Simulation summary

1. ordered ZnS0.5Te0.5 (space group R3m), -1.5% uniaxial strain along [0001]: DFT (LDA) computed smallest direct gap 0.365 eV
2. LiI (space group Fm-3m): SCAN computed smallest direct gap 5.125 eV; vs observed: band gap = 6.1 eV (rock salt, mostly low-temperature values)
3. stishovite (SiO2) (space group P4_2/mnm), +1% uniaxial strain along [100]: B3LYP computed smallest direct gap 7.908 eV; vs observed: unstrained SiO2 (P42/mnm): optical gap = 8.75 eV (single crystal, 290 K, optical absorption threshold)
4. ordered Ge0.75Si0.25 (space group P3m1): DFT-PBE (remark: doubtful: the gap is so narrow that the bands may be crossed or inverted) computed smallest direct gap 0.112 eV
5. rhombohedral GeTe: DFT-PBE computed smallest direct gap 0.755 eV
6. antifluorite K2Se: DFT (LDA) computed smallest direct gap 2.396 eV
7. fluorite CaF2: DFT-PBE computed smallest direct gap 7.675 eV; vs observed: smallest direct gap = 12.1 eV (far-UV reflectance)
8. wurtzite AlN (space group P63mc), +3% uniaxial strain along [1-100]: HSE06@PBE computed smallest direct gap 5.282 eV; vs observed: unstrained AlN (wurtzite, P63mc): band gap = 5.9 eV (300 K)
9. cubic Li3Sb, +1.6% uniaxial strain along [110]: mBJ computed smallest direct gap 2.977 eV; vs observed: Li3Sb (Fm-3m): smallest direct gap = 3.1 eV (film, optical)
10. InBN2 (space group P-4m2): HSE06@PBE computed smallest direct gap 2.001 eV
11. Ca3Bi2 (space group P-3m1): DFT-HSE06 computed smallest direct gap 0.812 eV
12. GaBP2 (space group P-4m2), -0.5% biaxial strain in the (001) plane: B3PW91 computed smallest direct gap 1.952 eV
13. cubic BN, +3% biaxial strain in the (001) plane: DFT-PBEsol computed smallest direct gap 8.193 eV; vs observed: BN (hexagonal (h-BN), P63/mmc): smallest direct gap = 6.45 eV (film, doped, 300 K, photocurrent excitation spectroscopy)
14. wurtzite ZnO (space group P6_3mc): DFT-r2SCAN computed smallest direct gap 1.224 eV; vs observed: band gap = 3.3 eV (adamantine, 300 K)
15. AlSb (space group F-43m), +3% biaxial strain in the (110) plane: GW (G0W0@PBE) computed smallest direct gap 1.657 eV; vs observed: unstrained AlSb (zincblende, F-43m): smallest direct gap = 2.3 eV (0 K, at zone centre)
16. InGaAlN3 (space group P3m1): RPBE computed smallest direct gap 0.964 eV
17. AlBN2 (space group Pm): rev-vdW-DF2 computed smallest direct gap 3.018 eV
18. ordered In0.5Ga0.5P (space group P3m1): DFT-PBEsol computed smallest direct gap 0.608 eV; vs observed: In0.5Ga0.5P (alloy, F-43m): band gap = 1.9 eV (298 K, direct, random alloy (disordered Ga/In))
19. Sc2AlN3 (space group P-3m1): DFT-HSE06 computed smallest direct gap 3.086 eV
20. AgTlI2 (space group I4/mcm): DFT (LDA) computed smallest direct gap 1.364 eV
21. MgZnO2 (space group P-4m2), +2% biaxial strain in the (100) plane: GW (G0W0@PBEsol) computed smallest direct gap 3.564 eV; vs observed: MgZnO2 (alloy, P63mc): band gap = 4.5 eV (film)
22. zinc blende BeSe (space group F-43m): HSE06@PBE computed smallest direct gap 5.454 eV; vs observed: smallest direct gap = 5.5 eV (zincblende, direct gap at zone centre)
23. wurtzite BP: DFT-PBE computed smallest direct gap 2.738 eV; vs observed: BP (F-43m): smallest direct gap = 4.25 eV (film, photo- and electroreflectance)
24. AlBAs2 (space group R3m): GW (G0W0@PBE) computed smallest direct gap 1.321 eV
25. rutile SnO2 (space group P4_2/mnm): HSE03 computed smallest direct gap 2.493 eV; vs observed: band gap = 3.7 eV (n-type)
26. NaCl-type SrSe: HSE06@PBE computed smallest direct gap 3.724 eV; vs observed: smallest direct gap = 4.47 eV (NaCl structure, 2 K, at X)
27. SrMg2N2 (space group P-3m1), -0.8% biaxial strain in the (0001) plane: HSE06+D3(BJ) computed smallest direct gap 3.019 eV
28. K2Te (space group Fm-3m): PBE0 computed smallest direct gap 3.763 eV
29. zinc blende GaAs: DFT-PBE (remark: doubtful: the gap is so narrow that the bands may be crossed or inverted) computed smallest direct gap 0.136 eV; vs observed: band gap = 1.43 eV (zincblende)
30. zinc blende ZnSe, at 1.5 GPa: PBE+D3(BJ) computed smallest direct gap 1.373 eV; vs observed: ZnSe (F-43m) at ambient pressure: band gap = 2.58 eV (298 K)
31. GaAl2N3 (space group I-4m2): PW91 computed smallest direct gap 3.232 eV; vs observed: GaAl2N3 (alloy, P63mc): band gap = 4.87 eV (film, optical transmittance and reflectance)
32. epsilon-FeSi (space group P213): r2SCAN+rVV10 computed smallest direct gap 0.339 eV; vs observed: smallest direct gap = 0.07 eV (cubic FeSi (B20), single crystal, 7 K, spectroscopic ellipsometry)